Crystal & Space group & System & Theory & Remark & Result & experiment \\
\hline
Ba2AgAuAs2(11-20) & P-6m2, no. 187 & 9.1 Å thin film & HSE & - & computed direct band gap 0.928 eV & - \\
AgInTiS3 & Cmcm, no. 63 & - & HISS & - & electron effective mass 0.90 m₀ & - \\
Cd2SnGeAs4(100) & I-4, no. 82 & 12.0 Å thin film & HSE & - & computed band gap Eg 1.11 eV & - \\
Al4ZrTiO10 & Amm2, no. 38 & - & HSE & - & lattice parameter a 9.981 Å; cell parameter along the b axis 3.603 Å; unit-cell edge length c 9.433 Å & - \\
CrAlF6 & R-3, no. 148 & - & PBEsol+SOC & - & electron effective mass 2.60 m₀ & - \\
Al2GaS3 & C2/m, no. 12 & - & TPSSh & doubtful: it includes the strain energy of another functional's geometry & alloy formation enthalpy from the C2/m parent compounds GaS and AlS -7.193 meV/atom & - \\
Sr2B2S5 & P1, no. 1 & Sb substituting for S (site 5 of 5), 1/20 substitution & WC & doubtful: it includes the strain energy of another functional's geometry & energy of substitution 3.83 eV & - \\
GdRuSi(100) & P4/nmm, no. 129 & 6.3 Å thin film & r²SCAN & - & net spin moment 2.43 μ_B/atom & - \\
Ni7As2Te & I4/mmm, no. 139 & Zn substituting for Ni (12-fold site), 7.14% Zn doping & r2SCAN+SOC & - & DOS within ~0.4 eV of EF 0.705 states/eV per atom & - \\
CaNi4Si2 & P4_2/mnm, no. 136 & - & HSE & doubtful: it includes the strain energy of another functional's geometry & ΔEf -0.48 eV atom⁻¹ & - \\
CuPS & Pnma & (010) surface, 7.1 Å film & r²SCAN & - & ionization potential 5.34 eV & - \\
Hf3TiS5Se3 & Cm, no. 8 & - & mBEEF & doubtful: it includes the strain energy of another functional's geometry & ΔEf -1.49 eV atom⁻¹ & - \\
GdRu2Si2 & I4/mmm, no. 139 & - & r²SCAN & - & DOS within ~0.4 eV of EF 0.468 states/eV per atom; spin polarisation in the vicinity of the Fermi level -4.33 %; largest on-site spin moment 6.832 Bohr magnetons & ordered moment = 6.98 μB (for Gd, at 5 K, by neutron diffraction, on a powder) \\
MgYSc & P4/nmm & - & v2-sregTM & - & computed band gap Eg 0.00 eV & - \\
LaAg2Sn2(100) & I4/mmm, no. 139 & 4.5 Å thin film & HSE & doubtful: it includes the strain energy of another functional's geometry & surface formation energy 0.94 J/m² & - \\
TiTaO4 & P2/c & (001) surface, 5.0 Å film & v2-sregTM & - & net spin moment 0.17 μ_B/atom & - \\